Calculated properties

DFT-r2SCAN run on Rb3SbS3 (P213) finished: G = 8 GPa, tensile modulus = 20 GPa
r²SCAN+rVV10 run on γ-brass Cu5Zn8 finished: volume per atom = 12.7 Å³ per atom; vs experiment: volume 13.46 Å³/atom (diffraction)
DFT-r2SCAN run on ZrCuZn5 (Pnma) finished: E_form = -0.17 eV atom⁻¹
r²SCAN+U run on Ba8Ca7CdMo8F56 (P1) finished: density = 4.58 g/cm^3, energy relative to the most stable decomposition products = 27 meV per atom
DFT-r2SCAN run on tungsten iron boride W5FeB18 (P3m1) finished: compression modulus = 264 GPa
DFT-r2SCAN run on FeCoGa intermetallic (P-3m1) finished: E_form = -0.14 eV atom⁻¹
derived from HSE06+D3, and from the study of doping limits (r²SCAN, against HSE06's band edges) run on silver cadmium aluminum selenide AgCd2AlSe4 (Pmn21) finished: energy difference between the n-type and p-type doping limits = 1.17 eV
DFT-r2SCAN run on strontium calcium phosphide SrCaP2 (P-62m), (11-22) facet (remark: may be polar) finished: specific surface energy = 0.86 J/m2
DFT-r2SCAN run on Ag8Al3 intermetallic (C2/m), (31-2) facet finished: specific surface energy = 0.92 J/m2
HSEsol run on magnesium beryllium tin telluride Mg8Be7SnTe16 (I-4) finished: calculated bandgap energy = 1.08 eV
DFT-r2SCAN run on nickel silicide Ni3Si4 (R-3m), (10-11) facet, without spin polarization finished: workfunction = 4.86 eV
DFT-HSE06 run on indium aluminum oxide In3AlO6 (Ia-3) finished: volume per atom = 11.9 Å³ per atom
r²SCAN+rVV10 run on yttrium indium telluride YInTe3 (Cmc21) finished: E_form = -1.03 eV atom⁻¹
DFT-HSE06 run on kesterite-type copper magnesium tin selenide finished: calculated bandgap energy = 1.00 eV
r²SCAN+rVV10 run on Tl5Re6Se8Cl7 (R3c) finished: density = 7.57 g/cm^3, energy relative to the most stable decomposition products = -1 meV per atom, E_coh per atom = 4.32 eV atom⁻¹
DFT-r2SCAN run on Pt3Ag2 (R-3m) finished: E_form = -0.01 eV atom⁻¹
DFT-r2SCAN run on half-Heusler LiMgSb (F-43m) finished: calculated bandgap energy = 1.32 eV
DFT-PBEsol run on Ca3Pt2Ga (Fd-3m) finished: compression modulus = 68 GPa
RPBE run on LaMgPd intermetallic (P-62m) (remark: −2.69 eV on another face) finished: RPBE adsorption energy of O = -2.92 eV
DFT-HSE06 run on Cu2MgSiS4 (Pmn21) finished: calculated bandgap energy = 3.13 eV; vs experiment: band gap 3.2 eV (orthorhombic)
DFT-HSE06 run on K2ZnSe2 (Ibam) finished: calculated bandgap energy = 3.30 eV; vs experiment: band gap 3.4 eV (powder, diffuse reflectance)
DD-RSH-CAM with spin-orbit coupling run on Ba4Nb2WO12 (R-3m) finished: calculated bandgap energy = 5.04 eV
r²SCAN+rVV10 run on lanthanum zinc oxide La2ZnO4 (Pnma), (101) facet finished: specific surface energy = 0.84 J/m2
DFT (LDA) run on Mn5Si3-type Zr5Si3 finished: volume per atom = 18.4 Å³ per atom; vs experiment: volume 18.71 Å³/atom (diffraction)
DFT-r2SCAN run on GdIrCu intermetallic (Imma) finished: G = 52 GPa, tensile modulus = 139 GPa
DFT-r2SCAN run on Ta4W intermetallic (I4/m), (210) facet finished: workfunction = 4.53 eV
r²SCAN+U run on Y2FeCrO6 (P21/c), (10-1) surface finished: specific surface energy = 1.63 J/m2
DFT-r2SCAN run on orthorhombic MgGeN2 (Pna21) finished: self-trapped hole level depth = 0.59 eV, hole self-trapping energy = 0.04 eV
r²SCAN+rVV10 run on Cu3TaTe4 (P-43m) finished: volume per atom = 25.8 Å³ per atom
DFT-HSE06 run on nickelous oxalate (P21/c) finished: largest atomic magnetic moment = 1.72 μ_B, spontaneous magnetization = 0.00 T, min(E_non-FM) − EFM = -16 meV per magnetic atom
DFT-r2SCAN run on barium cobalt oxide Ba3Co2O7 (Ccce) (remark: the magnetic order is undecided) finished: largest atomic magnetic moment = 2.14 μ_B, spontaneous magnetization = 0.42 T, min(E_non-FM) − EFM = 1 meV per magnetic atom
DFT-r2SCAN run on Sr2Pd3In intermetallic (R-3m), neutral Pd vacancy defect (VPd) finished: change in total supercell magnetisation on introducing a vacancy = 0.00 μ_B